Crystal; Symmetry; System; Method; Remark; Result; expt.
orthorhombic Ca₅LuGe₃; Imm2; (051) facet; DFT-PBEsol; -; surface energy 0.69 J/m2; -
cubic Hf₃Co₈Ni₄; Fm3̄m; -; DFT-r2SCAN; -; "density 10.93 g/cm³; energy above competing phases 134 meV/atom; cohesive energy 5.19 eV/atom; states at Fermi level 0.84 per eV per atom"; -
monoclinic Lu₃Bi₂O₅Cl₅; P2₁/m; (001) facet; DFT-r2SCAN; -; ionization energy 7.73 eV; -
wolframite-type scandium tantalate; P2/c; (111̄) facet; DFT-r2SCAN; on (11−1), next to O and Ta; "barrier to splitting gaseous H2 in r2SCAN 0.49 eV; barrier to splitting adsorbed H2 in r2SCAN 0.67 eV; transition-state energy for splitting H2 in r2SCAN 0.49 eV; energy of H2's fragments side by side in r2SCAN 0.34 eV"; -
tetragonal Rh₂AlGe; P4/mmm; -; DFT-r2SCAN; -; volume 13.7 Å³/atom; -
tetragonal LiPd₂Al; I4/mmm; (100) facet; r²SCAN+rVV10; -; work function 4.21 eV; -
tetragonal PdAu; I4₁/amd; (001) facet; DFT-r2SCAN; -; work function 5.30 eV; -
Rh; Fm-3m; (111) surface; DFT-r2SCAN; -; surface energy 2.27 J/m2; -
rhombohedral Cd₄ZnS₅; R3m; -; r²SCAN+rVV10; -; net moment 0.00 μB/atom; -
orthorhombic Mg₄Ti₆O₄N₅; Cmmm; -; DFT-r2SCAN; -; "shear modulus 149 GPa; Young's modulus 363 GPa"; -
W5ReC6; P-62m; neutral C vacancy; DFT-r2SCAN; -; change of the net moment by a vacancy 0.00 μB; -
trigonal Hf₂Cd₂N; P3̄m1; -; DFT (LDA); -; energy of formation -0.94 eV/atom; -
NaCl-type neodymium monoxide; -; -; DFT-r2SCAN; -; energy of formation -2.97 eV/atom; formation enthalpy -574.3 kJ/mol, or -2.976 eV/atom (rocksalt, powder, high temperature oxide melt solution calorimetry)
orthorhombic BaRh₂Se₄; Pmmn; -; the study of doping limits (r²SCAN+rVV10, against HSE06's band edges); -; "p-type doping limit above the valence-band top -0.18 eV; n-type doping limit below the conduction-band bottom 0.57 eV"; -
monoclinic Zn₄Be₂As₃N₉; P2₁; -; DFT-HSE06; -; net moment 0.00 μB/atom; -
monoclinic BaSr₃Mg₈N₈; P2/m; -; DFT-HSE06; -; theoretical band gap 2.44 eV; -
Lu2OsAl3; R-3m; -; DFT-r2SCAN; -; net moment 0.00 μB/atom; -
trigonal GdBi₅Ge₆Te₁₅; P31m; -; r²SCAN+rVV10; the magnetic order is undecided; net moment 0.26 μB/atom; -
MnSc2O4; Fd-3m; -; r²SCAN+U; -; theoretical band gap 3.50 eV; -
trigonal Ta₁₂C₁₁Sb; P3̄m1; -; DFT-r2SCAN; -; "shear modulus 163 GPa; Young's modulus 413 GPa"; -
monoclinic CsTa₂WTeSe₃S₂; Cm; -; DFT-r2SCAN; -; bulk modulus 35 GPa; -
trigonal LaTh₂SbTe₂; P3̄m1; -; r²SCAN+rVV10; -; "shear modulus 25 GPa; Young's modulus 67 GPa"; -
rhombohedral LuYO₃; R3̄; -; HSE06+D3; -; energy of formation -3.75 eV/atom; -
trigonal Mg₁₁ZnSe₁₂; P3m1; -; r²SCAN+rVV10; -; volume 20.1 Å³/atom; -
AlZr3Si2Se3; P21/m; -; DFT-r2SCAN; -; bulk modulus 109 GPa; -
trigonal Ba₇Ca₁₆BeBr₄₈; P31m; -; r²SCAN0; -; volume 36.6 Å³/atom; -
tetragonal LaMg₂PN₄; I4̄2m; -; an estimate of Ce³⁺'s light (PBEsol ΔSCF and a learned potential's force constants); -; "estimated Stokes shift of Ce³⁺ 0.21 eV; estimated width of each of Ce³⁺'s two emission bands at 300 K 188 meV"; -
orthorhombic LaCl₃ (lanthanum chloride); Cmcm; -; DFT-r2SCAN; -; energy of formation -2.76 eV/atom; LaCl3 (P63/m): formation enthalpy -1071.1 kJ/mol (298.15 K)
tetragonal NaBa₄Lu₃H₆O₆; I4/mmm; -; DFT-r2SCAN; -; "density 6.13 g/cm³; cohesive energy 4.78 eV/atom"; -
Cr3Si-type Zr₃Hg; -; oxygen at an interstitial site; DFT-r2SCAN; -; "binding energy of one added O atom 4.81 eV; volume that one added O atom takes up 10.5 Å³; change of the cell's net moment with one O atom added 0.00 μB"; -
CuIn2AsSe2; I-4m2; -; r²SCAN+rVV10; -; energy of formation -0.47 eV/atom; -
monoclinic Mg₃Ga₃N₅; P2/m; -; derived from HSE06, and from the study of doping limits (r²SCAN, against HSE06's band edges); -; span between the two doping limits 0.23 eV; -